DFT results

| Compound | Space group | System | experiment | Theory | Remark | Result |
|---|---|---|---|---|---|---|
| AgP2 | P21/c | +1% biaxial strain in the (001) plane | - | HSE06@PBE | - | calculated bandgap energy 1.1 eV |
| Si2GeO6 | C2 | - | - | PBE | - | lowest zone-centre optic mode frequency (negative when imaginary) 114.3 cm^-1 |
| TaTi4N5 | P-6m2 | - | - | PBE | - | magnetic moment 0.2 μB/atom |
| In2B4As3P3 | Amm2 | - | - | PBE+D3(BJ) | - | ρ 4.533 g/cm3; average nearest-neighbor distance 2.057 Å; a-axis length 5.723 Å; b-axis lattice constant 3.167 Å; c lattice constant 23.87 Å; average first-shell bond length around the As site 1.979 Å |
| tungsten monophosphide | P-6m2 | +2% axial strain along [11-20] at fixed cross-section | - | rVV10 | - | density of states within about 0.2 eV of the Fermi energy 0.442 states/eV per atom; average electron speed at the Fermi level 6.038 10⁵ m/s; energy difference ΔE with respect to the unstrained lattice 6.177 meV per atom; uniaxial stress σ (positive in tension) 6.485 GPa |
| Ge2BiSbSe5 | Cm | - | - | mBJ | doubtful: the k-points may have missed a band edge, or a crossing of bands | calculated bandgap energy 0.2 eV |
| scandium gallium nitride (Sc3Ga2N5) | R-3m | in the Sc3In2N5 lattice | - | PBE | - | reciprocal of the direction-averaged inverse hole effective mass 0.581 m_0 |
| BaMnPAs | I4/mmm | - | - | PBEsol | - | a-axis length 3.917 Å; c lattice constant 23.09 Å; ρ 5.589 g/cm3; average nearest-neighbor distance 2.687 Å; minimum first-shell coordination distance d_min of Ba 3.309 Å; longest Ba bond length in the first coordination shell 3.917 Å |
| silicon(IV) oxide | Cc | - | volume 14.74 Å³/atom (diffraction) | non-SCC DFTB (tight binding) | - | average volume per atom 14 Å^3/atom |
| Zn2SSe | P3m1 | - | - | PBEsol+SOC | - | calculated bandgap energy 1.2 eV |
| Tc2N | P63/mmc | - | - | PBE | - | average volume per atom 11 Å^3/atom |
| indium gallium aluminum arsenide (In2GaAlAs4) | Pmm2 | -0.8% (100) biaxial strain | - | PET-MAD-S 1.6 (machine-learned potential) | - | average volume per atom 25 Å^3/atom |